Computed values

## SbNO$_{2}$F$_{6}$ (space group Cmmm, orthorhombic)
HSE06+D3(BJ) results
theoretical energy gap: 5.87 eV

## AgGaS$_{2}$ (silver gallium disulfide) (space group R3m, rhombohedral), constrained to the AgAlS$_{2}$ lattice
PBEsol results
average electron effective mass: 0.29 m_0

## MnP-type tungsten monophosphide (space group Pnma, orthorhombic)
MACE-MPA-0 (machine-learned potential) results
average volume per atom: 14.6 Å³/atom
measured: volume = 14.39 Å³/atom (diffraction)

## I3F (space group Cmc21)
v2-sregTM results
directional harmonic mean hole mass ⟨1/m$_{h}$*⟩⁻¹: 2.498 m_0

## BiVCl$_{6}$ (space group R-3, rhombohedral)
PBEsol results
density of electronic states g(E) within roughly 0.2 eV on either side of the Fermi level: 0.690 states/eV per atom
spin polarization around the Fermi energy: 100 %
maximum site-projected spin moment: 1.805 Bohr magnetons

## ordered Fr$_{2}$MgTe$_{0.5}$Se$_{1.5}$ (space group Cm, monoclinic)
PBEsol results
average electron effective mass: 0.20 m_0

## Sn2Ta2SSe7 (space group P3m1)
rev-vdW-DF2 results
average volume per atom: 23.8 Å³/atom

## Mo$_{2}$C (molybdenum hemicarbide) (space group P-31m, trigonal)
PBEsol results
theoretical energy gap: 0.00 eV
measured: MoC0.5 (alloy, β, hexagonal, P63/mmc): band gap = 0 eV (a metal, no gap)

## InGa$_{6}$As$_{5}$Bi$_{2}$ (space group Imm2, orthorhombic)
MS1 results
density of electronic states g(E) within roughly 0.4 eV on either side of the Fermi level: 0.080 states/eV per atom

## Co$_{2}$AlSi$_{2}$ (space group P-3m1, trigonal)
PET-MAD-S 1.6 (machine-learned potential) results
average volume per atom: 12.0 Å³/atom

## MoAl$_{5}$ (space group R32, rhombohedral)
HSEsol results
remark: without LO-TO splitting
highest-frequency Γ mode without LO–TO splitting: 418 cm^-1

## vanadium(IV) oxide(R), uniaxial strain ∥ [110]: +1.5%
HSEsol results
maximum site-projected spin moment: 1.030 Bohr magnetons